DFT results

r2SCAN run on Na5VO4F2 (P21/c) finished: volume = 14.4 Å³/atom
r2SCAN run on ReWO4 (P21, no. 4) finished: density = 10.97 g/cm³, energy above competing phases = 98 meV/atom, cohesive energy = 6.33 eV/atom, states at Fermi level = 0.18 per eV per atom
HSE06 run on BaZnC2O6 (R-3c, no. 167) finished: theoretical band gap = 5.89 eV
PBE0 run on Eu2CsBr4Cl (I4/mcm, no. 140) finished: band gap by PBE0 = 4.04 eV
r2SCAN+U run on MnPrGeO5 (P-1, no. 2) finished: energy of formation = -2.60 eV/atom
HSE06 run on He2MoS2 (P3m1, no. 156) finished: theoretical least direct gap = 2.16 eV
r2SCAN+rVV10 run on V2Rb2O5 (C2/m, no. 12) finished: bulk modulus = 68 GPa
r2SCAN+U run on TiCl2F (P42/mmc, no. 131) finished: density = 2.64 g/cm³, energy above competing phases = 31 meV/atom
HSE06 run on Lu3SeSF5 (R3m) finished: theoretical band gap = 3.33 eV
PBE run on B2 PtSc (Pm-3m, no. 221) finished: volume = 18.0 Å³/atom; vs observed: volume 17.45 Å³/atom (diffraction)
r2SCAN+rVV10 run on BiBr (C2/m, no. 12) finished: net moment = 0.00 μB/atom
r2SCAN run on beta-ReCl4 finished: net moment = 0.00 μB/atom
r2SCAN run on Os3W2V3 (P-4m2, no. 115) finished: energy of formation = -0.17 eV/atom
PBE run on BaN2 (Pa-3, no. 205) finished: density = 4.43 g/cm³, energy above competing phases = 215 meV/atom, cohesive energy = 4.46 eV/atom
r2SCAN0 run on α-LiAlO2 (R-3m) finished: theoretical least direct gap = 10.19 eV, density = 3.50 g/cm³, energy above competing phases = -89 meV/atom; vs observed: density 3.4 g/cm³ (α, theoretical density)
r2SCAN linear response run on zinc-blende MnS finished: magnon bandwidth by linear response = 60 meV, Curie-Weiss temperature by linear response = -1111 K; vs observed: Curie-Weiss temperature -982 K (β)
r2SCAN run on AlInMg2S4 (I-42m, no. 121) finished: theoretical band gap = 1.69 eV
r2SCAN+U run on Mg4Mn2HfO8 (I4/mmm) finished: density = 5.15 g/cm³, energy above competing phases = 122 meV/atom
an optimally tuned hybrid (PBE-based, with a spin-orbit correction) run on K2GeBr6 (Fm-3m, no. 225) finished: theoretical excess of the least direct gap over the band gap, by the optimally tuned hybrid = 0.00 eV
r2SCANh run on NbSc2NaO6 (R3, no. 146) finished: theoretical band gap = 5.41 eV
r2SCAN run on Os2VScB2 (P-62m, no. 189) finished: density = 11.85 g/cm³, energy above competing phases = -28 meV/atom, cohesive energy = 6.91 eV/atom, states at Fermi level = 0.35 per eV per atom
PBE run on Co3Fe3As2S (P-62m, no. 189) finished: volume = 11.8 Å³/atom
r2SCAN run on Cs2H17 (Pmm2, no. 25) finished: density = 1.22 g/cm³, energy above competing phases = 16 meV/atom, cohesive energy = 2.20 eV/atom
r2SCAN run on YCa2SbO6 (P21/c, no. 14) finished: density = 4.91 g/cm³, energy above competing phases = -31 meV/atom, cohesive energy = 5.73 eV/atom